Calculated properties

Calculations on WMoS2Se2 in P3m1 with HSE yield a calculated direct band gap of 1.949 eV. Experiment gives WMoS2Se2 (alloy, P63/mmc) an optical gap of 1.74 eV (nanostructure, UV-Vis absorbance).

With HSE06@PBE, we obtain for Mg3ZnO4 in Imm2 (+2% uniaxial strain along [100], other dimensions held) a calculated direct band gap of 4.208 eV.

With GGA-PBE, we obtain for Na2MgGeO4 in C2/m (-1.5% biaxial strain in the (001) plane) a calculated direct band gap of 2.936 eV.

With HSE06@PBE, we obtain for rutile GeO2 in P42/mnm (+2.4% biaxial strain in the (001) plane) a calculated direct band gap of 3.204 eV. As measured, unstrained GeO2 (rutile, P42/mnm) has a band gap of 4.6 eV (single crystal, spectroscopic ellipsometry).

Calculations on K2TiF6 in P-3m1 (+3% shear, axes [11-20] and [1-100]) with HSEsol yield a calculated direct band gap of 7.108 eV.

With r2SCANh, we obtain for InGaP2 in P-4m2 (same cell size and shape as InGaAs2) a calculated direct band gap of 1.199 eV. Measurements on unstrained InGaP2 (alloy, F-43m) find a band gap of 1.9 eV (295 K).

With r²SCAN, we obtain for PbCdSSe in Pmm2 a calculated direct band gap of 1.635 eV.

With HSE06@PBE, we obtain for Ba2ZrPbO6 in Fm-3m a calculated direct band gap of 4.112 eV.

With HSE06+D3(BJ), we obtain for AgCu5I6 in Pm (-0.75% strain applied along the [010] axis) a calculated direct band gap of 2.504 eV.

Calculations on a 2D slab of MoSSe (+1% equibiaxial in-plane strain) with GGA-PBEsol yield a calculated direct band gap of 1.579 eV.

Calculations on Ba3In2O6 in I4/mmm with GGA-PBEsol yield a calculated direct band gap of 1.498 eV.

With r²SCAN, we obtain for ZnCdGeSiO6 in R3 (+3% uniaxial strain along [0001], other dimensions held) a calculated direct band gap of 3.130 eV.

With GW (G₀W₀@PBE), we obtain for HfTeO4 in Cmmm a calculated direct band gap of 2.506 eV.

With GGA-PBEsol, we obtain for BeZnS2 in P3m1 (+3% biaxial strain parallel to (0001), zero out-of-plane strain) a calculated direct band gap of 2.818 eV.

With HSE, we obtain for In2PSb in P-4m2 (same cell size and shape as In2AsSb) a calculated direct band gap of 0.261 eV.

Calculations on ZrCoBi in F-43m (-1.5% [001] uniaxial strain, lateral dimensions fixed) with GW (G₀W₀@PBEsol) yield a calculated direct band gap of 1.850 eV.

Calculations on SrC2N2O2 in C2/c with GGA-PBEsol yield a calculated direct band gap of 5.571 eV.

With HSE06@PBE, we obtain for 6H-CdI2 in P-3m1 ((0001) plane strained biaxially by -1.5%) a calculated direct band gap of 3.106 eV. Experiment gives CdI2 (P63mc) a smallest direct gap of 3.8 eV (at an unstated temperature, by optical reflectivity, on a single crystal).

With r2SCAN+D4, we obtain for a sheet of Sb2S3 a calculated direct band gap of 1.168 eV.

Calculations on BaPbZr2O6 in Pmm2 (-1% strain applied along the [010] axis) with GGA-PBEsol yield a calculated direct band gap of 3.562 eV.

Calculations on ZnSe in P63mc (same cell size and shape as ZnS) with GGA-PBE yield a calculated direct band gap of 1.822 eV. In experiments on unstrained ZnSe (F-43m), the band gap is 2.8 eV (bulk).

Calculations on β-Si3N4 in P63/m (+2.25% biaxial strain in the (0001) plane) with HSE06@PBE yield a calculated direct band gap of 5.955 eV. Experiment gives unstrained Si3N4 (c (cubic), Fd-3m) a band gap of 4.8 eV.

With HSE06@PBE, we obtain for a 2D slab of PbSnO2 a calculated direct band gap of 3.430 eV.

Calculations on AsSbSe2Te in R3m with GLLB-SC (remark: doubtful: the k-points may have missed a band edge, or a crossing of bands) yield a calculated direct band gap of 0.597 eV.

Calculations on ZrPdS4 in P2/m (-1.2% biaxial strain in the (100) plane) with B3LYP yield a calculated direct band gap of 1.708 eV.

Calculations on Zn2SeTe in P3m1 (-1.2% strain applied along the [0001] axis) with HSE06@PBE yield a calculated direct band gap of 1.377 eV. Experiment gives unstrained ZnSe0.5Te0.5 (alloy, F-43m) a band gap of 2.12 eV.

Calculations on h-BN ((0001) plane strained biaxially by +0.75%) with HSE06@PBE yield a calculated direct band gap of 4.747 eV. When BN (hexagonal (layered), P63/mmc) is measured, the smallest direct gap is 6.42 eV (film, 300 K, photocurrent excitation spectroscopy).

Calculations on In2GaAs3 in P3m1 (same cell size and shape as In2GaP3) with SCAN yield a calculated direct band gap of 0.328 eV.

With HSE06@PBE, we obtain for Zr3GeO8 in I-42m ((001) plane strained biaxially by -1.6%) a calculated direct band gap of 6.343 eV.

With LDA, we obtain for monoclinic AlNbO4 ((001) plane strained biaxially by -1.5%) a calculated direct band gap of 3.720 eV.

Calculations on BaPbTi2O6 in Fm-3m with SCAN yield a calculated direct band gap of 2.161 eV.

With PBE0, we obtain for altaite (PbTe) a calculated direct band gap of 1.509 eV. When it is measured, the smallest direct gap is 0.32 eV (rocksalt, 300 K).